Computed values

(001) NiAu<sub>2</sub> surface (C2/m, No. 12), 20.1 Å thick / DFT (PBEsol) / surface energy: 1.26 J/m2
LiAuC<sub>2</sub> (P-6m2, No. 187), Ag-for-Au substitution, 1 of 12 replaced / hybrid DFT (HSE06) (remark: doubtful: it includes the strain energy of another functional's geometry) / substitution energy: 0.57 eV
delafossite CuCoO<sub>2</sub> (R-3m, No. 166) / DFT (PBEsol) / volume: 9.7 Å³/atom; vs experimental value: volume 10.05 Å³/atom (diffraction)
Hf<sub>2</sub>PtSe<sub>4</sub>Te<sub>2</sub> (Cm, No. 8), sheet, 1 monolayer / HISS / calculated band gap: 1.01 eV
SnMoO<sub>4</sub> (I4<sub>1</sub>md, No. 109) / PBEsol+DMFT (remark: not the ground state) / largest lasting moment of a d shell in the paramagnet: 1.757 μB / largest instantaneous moment of a d shell: 2.162 μB
Ba<sub>3</sub>HfFe<sub>2</sub>O<sub>9</sub> (P-3m1, No. 164), neutral missing Ba atom (site 2 of 2), periodic cell with 30 atoms / DFT (r2SCAN) / mean outward shift of the defect site's first shell of neighbours: 0.022 Å / largest shift of a host atom: 0.388 Å
(110) CdSn<sub>4</sub>Te<sub>5</sub> surface (I4, No. 79), 13.9 Å thick / mTASK / ionization energy: 4.00 eV
TaPt (P4/mmm, No. 123) / MACE-MPA-0 (machine-learned potential) / volume: 16.4 Å³/atom
IrCu3Al6 (P3m1), (11-20) surface, 6.2 Å film / PET-OMAD-S (machine-learned potential) / surface energy: 1.37 J/m2
CaYIr<sub>4</sub> (F-43m, No. 216), Lu-for-Y substitution, 1 of 4 replaced / DFT (PBEsol) / density of states within about 0.4 eV of the Fermi level: 0.788 states/eV per atom
CuAlTe2 (I-42d), W substituting for Cu, 1 in 8 / hybrid DFT (HSE06) / net spin moment of the cell: 1 μB / largest spin moment on one atom: 0.470 μB
ilmenite NiTiO<sub>3</sub> (R-3, No. 148), Sn-for-Ni substitution, 12.5% Sn doping / DFT (PBEsol) (remark: not the ground state) / net spin moment of the cell: 12 μB / largest spin moment on one atom: 1.397 μB
Sc2ZrGaN (P4/mmm), neutral Zr vacancy, 30-atom cell / DFT (r2SCAN) / density of states within about 0.4 eV of the Fermi level: 0.477 states/eV per atom
NbTi<sub>5</sub>C<sub>6</sub> (P2/m, No. 10), O-for-C substitution (site 2 of 4), 1 of 24 replaced / hybrid DFT (HSE06) / substitution energy: -3.81 eV
La4MnOS6 (P63mc), F substituting for O, 1 in 4 / r²SCAN+rVV10 (remark: not the ground state) / net spin moment of the cell: 19 μB / largest spin moment on one atom: 4.327 μB
In<sub>3</sub>Ga<sub>2</sub>As<sub>2</sub>Sb<sub>3</sub> (Imm2, No. 44), neutral missing Ga atom (site 1 of 2), 30-site supercell, all Δμ = 0 relative to the elemental phases / DFT (r2SCAN) / defect formation energy: 2.82 eV